DFT results

- monoclinic Se7 Si2 Y2 [C2/m, monoclinic]: HSE06 calculated direct band gap 1.885 eV
- tetragonal Ga2 Ge1 Te1 [I-42d, tetragonal], under 4 GPa pressure: HSE06 calculated direct band gap 1.427 eV
- hexagonal zirconium(IV) sulfide [P63mc, hexagonal], [0001] axis strained uniaxially by +2.4%: MS-B86bl calculated direct band gap 1.950 eV
- Na2LaScSeS3 [Pm]: vdW-DF3-opt2 calculated direct band gap 1.819 eV
- rhombohedral Mg1 N2 Zr1 [R-3m, rhombohedral], biaxial ε_∥ = +2%, (0001) plane: GW (G0W0@r²SCAN) calculated direct band gap 3.000 eV
- tetragonal Ba3 O7 Ti2 [I4/mmm, tetragonal]: mTASK calculated direct band gap 2.995 eV
- Ca2LaBiO6 [C2/m]: HISS calculated direct band gap 4.058 eV
- BNbO4 [F-43m]: GW (G0W0@HSE06) calculated direct band gap 7.154 eV
- MgZn2Se3 [P31m], on the lattice of MgZn2S3: OFR2 calculated direct band gap 2.433 eV
- orthorhombic O4 Se3 Y4 [Amm2, orthorhombic], at the lattice parameters of La4Se3O4: PBEsol0 (remark: doubtful: the k-mesh, or the interpolation on it, may be too coarse) calculated direct band gap 2.750 eV
- rhombohedral Al1 B4 P5 [R3m, rhombohedral]: HSE06 (remark: doubtful) calculated direct band gap 2.027 eV
- 1T-HfS2 [P-3m1], +0.75% biaxial strain in the (0001) plane: PBE0 calculated direct band gap 3.534 eV
- MgCdH2O2F2 [Pm]: PBEsol calculated direct band gap 2.851 eV
- tetragonal Be1 Ge1 Li2 Se4 [I-4, tetragonal]: SCAN0 calculated direct band gap 4.110 eV
- B-type scandia, [001] axis strained uniaxially by +1.5%: r2SCAN calculated direct band gap 4.262 eV [experimental value: unstrained Sc2O3 (bixbyite, Ia-3): band gap = 6.3 eV]
- triclinic Au2 Ba1 S3 Se1 Si1 [P1, triclinic]: HSE06 calculated direct band gap 2.222 eV
- monoclinic Cu1 Mg1 Rb1 Se2 [P2/c, monoclinic], at the lattice parameters of KMgCuSe2: HSE06 calculated direct band gap 3.501 eV
- rhombohedral hexabromodisilane [R-3, rhombohedral], under 4 GPa pressure: r²SCANh calculated direct band gap 5.219 eV
- B3 zinc(II) oxide, biaxial ε_∥ = +1.6%, (110) plane: vdW-DF2 calculated direct band gap 0.526 eV [experimental value: unstrained ZnO (zinc blende, F-43m): band gap = 3.27 eV]
- triclinic O4 Ra3 S2 Sr3 [P-1, triclinic]: HSE06 calculated direct band gap 3.462 eV
- Cd2Zn3SSe4 [R3m]: HISS calculated direct band gap 2.253 eV
- hexagonal Hf2 N2 Se1 [P63/mmc, hexagonal], biaxial ε_∥ = -0.75%, (0001) plane: DSH calculated direct band gap 3.005 eV
- orthorhombic Mg1 S1 Se2 Zn2 [Immm, orthorhombic]: DD-RSH-CAM+SOC calculated direct band gap 1.159 eV
- monoclinic Ca1 K1 O4 Rb1 Sn1 [P2/m, monoclinic], biaxial ε_∥ = -1.5%, (001) plane: HSE06 calculated direct band gap 3.912 eV
- RbKCsRhH6 [P3m1]: HSE06 calculated direct band gap 2.988 eV
- tetragonal Hg1 Se2 Zn1 [P-4m2, tetragonal], under 3 GPa pressure: HSE06 calculated direct band gap 1.020 eV
- monoclinic Ga1 Li2 O4 Rh1 [P2/m, monoclinic]: PBEsol calculated direct band gap 1.427 eV
- coesite (silicon dioxide) [C2/c, monoclinic], biaxial ε_∥ = -0.5%, (010) plane: HSE06 calculated direct band gap 7.888 eV [experimental value: unstrained SiO2 (P42/mnm): optical gap = 8.75 eV (single crystal, 290 K, optical absorption threshold)]
- trigonal Bi1 Br6 Cs1 Sr1 [P312, trigonal], biaxial ε_∥ = -1.6%, (11-20) plane: HSE06 calculated direct band gap 4.476 eV
- F [P63/m]: CAM-B3LYP calculated direct band gap 10.33 eV
- hexagonal lanthana [P-3m1, trigonal], [11-20] axis strained uniaxially by -3%: PBEsol calculated direct band gap 3.862 eV [experimental value: La2O3 (C-form, Ia-3): optical gap = 5.6 eV (film, onset of strong absorption, UV absorption edge)]
- monoclinic Al1 N2 Sc1 [C2/m, monoclinic], biaxial ε_∥ = -3%, (100) plane: HSE06 calculated direct band gap 2.215 eV